* ZrTaAlC (space group Cm): PET-MAD-S 1.6 (machine-learned potential) isotropic aggregate VS 3.320 km/s, Debye temperature from elastic constants 437.8 K
* ZrNi₂P₂ (space group I4/mmm): DFT-r2SCAN lattice parameter a 3.692 angstrom, c-axis lattice parameter 9.457 angstrom, ρ_calc 6.968 g/cm³, ⟨dNN⟩ 2.349 angstrom
* Cu₂HgZrSe₂Te₂ (space group Fmm2), -1% biaxial strain in the (100) plane: r2SCAN+D3(BJ) E(ε) − E(0) 1.348 meV per atom, average in-plane stress (tensile positive) -0.802 GPa
* AcZn₂VN₄ (space group I4̄2m), -1% uniaxial strain along [001]: DFT-r2SCAN lowest ω_opt(Γ) (< 0 if imaginary) 139.1 cm-1, mean clamped-ion dielectric constant 8.139, long-wavelength index of refraction (isotropic average) 2.853
* CsRbCd₂P₂ (space group P3̄m1): DFT-PBEsol compression modulus 32 GPa
* Au₂InGaSe₄ (space group I4̄2m): DFT (LDA) formation energy from the elements -0.24 eV per atom
* CdI2-type SiS₂: DFT (LDA) cell volume per atom 17.5 Å^3/atom; vs experiment: SiS2 (I-42d): volume 21.34 Å³/atom (diffraction)
* Ca2Ga3Al (space group Cm): DFT-r2SCAN cell volume per atom 21.3 Å^3/atom
* TiZn₂Si (space group P4/mmm): SOGGA Debye temperature from elastic constants 512.6 K
* VMo₃ (space group Fm3̄m): DFT-r2SCAN compression modulus 257 GPa
* TaNbCS₂ (space group C2/m): r2SCAN+D3(BJ) formation energy from the elements -1.12 eV per atom
* WTiRh₆ (space group P6̄m2): optB88-vdW calculated band gap 0.00 eV
* TiCrSe₂ (space group P3̄1m): DFT-r2SCAN (remark: doubtful: it relaxed to a cell whose proportions differ from the given one's by over 8%) lowest ω_opt(Γ) (< 0 if imaginary) 83.91 cm-1
* BaSnV₂O₈ (space group P3̄m1): DFT-PBEsol lowest ω_opt(Γ) (< 0 if imaginary) -40.91 cm-1, mean clamped-ion dielectric constant 3.625, long-wavelength index of refraction (isotropic average) 1.904, signed birefringence (nε − nω) -0.062
* Ta₂Nb₂CN (space group P3m1), -2% biaxial strain in the (0001) plane: DFT-PBEsol density of states within about 0.2 eV of the Fermi energy 0.390 states/eV per atom, E(ε) − E(0) 16.57 meV per atom, average in-plane stress (tensile positive) -9.955 GPa
* Te₄AsP₃Cl₄ (space group P3m1): rVV10 (remark: doubtful: it relaxed to a cell whose proportions differ from the given one's by over 8%) cell volume per atom 26.0 Å^3/atom